Simulation summary

crystal	space group	system	theory	remark	result	expt.
Ti3MoSi2	Fmm2	+1% strain applied along the [010] axis	DFT (PBEsol)	-	volume per atom 14.9 Å³ per atom	-
YRuIr	Imma	biaxially strained by +3% in the (001) plane	DFT (PBEsol)	-	volume per atom 17.8 Å³ per atom	-
BaSrAlGa3O8	P3	-	r2SCAN+D4	-	me* 0.38 m_0	-
Mg2Si2P3Bi	C2	-	r2SCAN meta-GGA	-	hole effective mass (harmonic mean over directions) 0.288 m_0	-
Cd4TeSe3	P-43m	-	SCAN	doubtful: it includes the strain energy of another functional's geometry	CdTe–CdSe mixing energy (F-43m endmembers as reference) 11.24 meV per atom	-
Ba3Sr2SnS6	C2	-	DFT (PBEsol)	doubtful	hole effective mass (harmonic mean over directions) 1.324 m_0	-
TaVAl	Imma	-	r2SCAN meta-GGA	-	electron-phonon coupling strength λ 0.489; electronic mean free path at room temperature 3.591 nm	-
La2AuNi2	Immm	-	PET-OMat-S (machine-learned potential)	-	Hill-averaged shear modulus GH 14.47 GPa; aggregate Young's modulus Y (VRH) 40.63 GPa; polycrystalline Poisson's ratio ν (Hill average) 0.404; aggregate compressional wave velocity VP 3.115 km s⁻¹; polycrystalline transverse sound velocity 1.252 km s⁻¹; ΘD (elastic) 152.3 K	-
Sc2ZrPd3	P4/mmm	-	MACE-MPA-0 (machine-learned potential)	-	Hill-averaged shear modulus GH 28.73 GPa; aggregate Young's modulus Y (VRH) 79.21 GPa; elastic stiffness c11 128.7 GPa; elastic stiffness c12 86.09 GPa; elastic stiffness c13 103.2 GPa; elastic stiffness c33 149.3 GPa	-
Cu2MgSiO4	C2/m	-	PBE0	without LO-TO splitting	maximum zone-center phonon frequency (no LO-TO splitting) 797 cm-1	-
RbNa2As	Fm-3m	-	DFT (PBEsol)	-	volume per atom 26.2 Å³ per atom	-
CuAu-ordered GaAlAs2	P-4m2	-	r2SCAN meta-GGA	-	volume per atom 22.9 Å³ per atom	-
AgY2AsTe2	I-4m2	-	DFT (PBEsol)	-	formation energy -0.77 eV per atom	-
TaZn	P4/mmm	-	HSE06 hybrid DFT	-	softest optical mode frequency at q = 0 (negative if unstable) 163.4 cm-1	-
c-Zr3N4	I-43d	-0.5% biaxial strain in the (110) plane	AM05	-	volume per atom 10.7 Å³ per atom	unstrained Zr3N4 (I-43d): volume = 10.94 Å³/atom (diffraction)
AlB2	P6/mmm	-1% strain applied along the [0001] axis	rSCAN	-	calculated energy gap 0.00 eV	-